Simulation summary

| compound | space group | system | functional | cell volume per atom [A^3/atom] | experimental value |
|---|---|---|---|---|---|
| YInGa$_{2}$N$_{4}$ | I$\bar{4}$, No. 82 | (001)-plane biaxial strain: -2.4% | PET-OMat-S (machine-learned potential) | 14.0 | - |
| Cs$_{2}$AuH | R$\bar{3}$m, No. 166 | - | MS1 | 42.2 | - |
| Ag$_{2}$HgGeS$_{3}$Te | Cm, No. 8 | - | DFT-PBEsol | 24.2 | - |
| Ti2V3S4Se6 | P3m1 | - | rVV10 | 20.4 | - |
| CsHf2N3 | P-3m1 | - | DFT (LDA) | 14.6 | - |
| CeCuGe | P6$_{3}$/mmc, No. 194 | (0001)-plane biaxial strain: +0.8% | PET-OMat-S (machine-learned potential) | 20.7 | unstrained CeCuGe (P63/mmc): volume 21.28 Å³/atom (diffraction) |
| Au$_{2}$Tl$_{2}$I$_{3}$Br$_{5}$ | P1, No. 1 | - | r²SCAN+rVV10 | 34.7 | - |
| In$_{3}$AlSe$_{6}$ | R3, No. 146 | - | SevenNet-0 (machine-learned potential) | 25.3 | - |
| Cu$_{3}$InGa$_{2}$Te$_{6}$ | Cm, No. 8 | - | DFT-r2SCAN | 28.4 | - |
| TiIrRhIn | I-4m2 | +1% biaxial strain in the (001) plane | DFT (LDA) | 15.2 | - |
| tetragonal tungstic oxide | P4/ncc, No. 130 | - | DFT-PBEsol | 13.6 | volume 13.74 Å³/atom (diffraction) |
| YZrInAl | P4mm, No. 99 | - | MS-B86bl | 22.9 | - |
| K$_{2}$Na$_{2}$SiO$_{4}$ | C2/m, No. 12 | - | DFT (LDA) | 13.0 | - |
| chromium tetraboride | Immm, No. 71 | - | DFT (LDA) | 7.2 | volume 7.48 Å³/atom (293 K, diffraction) |
| Mg$_{2}$In$_{2}$O$_{5}$ | R3m, No. 160 | +3% strain applied along the [0001] axis | PBEsol+D3(BJ) | 13.2 | - |
| 2H-copper(I) aluminate | P6$_{3}$/mmc, No. 194 | - | PET-OMAD-S (machine-learned potential) | 9.9 | volume 9.99 Å³/atom (diffraction) |
| YSi$_{2}$TaO$_{8}$ | I$\bar{4}$m2, No. 119 | - | MS0 | 11.0 | - |
| YOF | P4/nmm | - | DFT-HSE06 | 11.6 | YOF (R-3m): volume 13.10 Å³/atom (diffraction) |
| Cu$_{2}$ThSb$_{2}$ | P$\bar{3}$m1, No. 164 | - | DFT-HSE06 | 23.7 | - |
| Zr$_{4}$Ge$_{2}$CN | P$\bar{3}$m1, No. 164 | - | DFT-r2SCAN | 16.2 | - |
| vanadia | P$\bar{1}$, No. 2 | -2% strain applied along the [100] axis | rVV10 | 13.0 | unstrained V2O5 (Pmmn): volume 12.80 Å³/atom (292 K, diffraction) |
| Na2TeO4 | I-42m | - | r²SCAN+D3(BJ)-ATM | 18.5 | Na2TeO4 (Pbcn): volume 13.22 Å³/atom (diffraction) |
| Cu$_{2}$CdGeS$_{2}$Se$_{2}$ | Fmm2, No. 42 | (001)-plane biaxial strain: -3.6% | DFT-HSE06 | 21.1 | - |
| Ba$_{2}$CuAl | R3m, No. 160 | - | DFT (LDA) | 34.8 | - |
| Zn$_{5}$S$_{2}$SeTe$_{2}$ | R3m, No. 160 | +1.5% strain applied along the [1$\bar{1}$00] axis | DFT-HSE06 | 24.3 | - |
| LiTaSe$_{3}$ | R3c, No. 161 | - | MACE-MPA-0 (machine-learned potential) | 22.4 | - |
| Na$_{2}$SrOsO$_{6}$ | Fm$\bar{3}$m, No. 225 | - | r²SCAN+D3(BJ) | 15.1 | - |
| rock-salt barium monoxide | Fm$\bar{3}$m, No. 225 | (110)-plane biaxial strain: -0.5% | PET-OMAD-S+D3(BJ) (machine-learned potential) | 20.2 | - |
| ScZrFeCo | P4mm, No. 99 | - | DFT-PBEsol | 15.0 | - |
| cadmium(II) oxide | Fm$\bar{3}$m, No. 225 | (110)-plane biaxial strain: -0.75% | DFT-HSE06 | 12.9 | unstrained CdO (Fm-3m): volume 12.95 Å³/atom (diffraction) |
| LaCu$_{2}$Ag$_{3}$ | P6/mmm, No. 191 | - | OFR2 | 18.5 | - |
| Sn$_{3}$InO | Pm$\bar{3}$m, No. 221 | (001)-plane biaxial strain: +1% | GAM | 24.6 | - |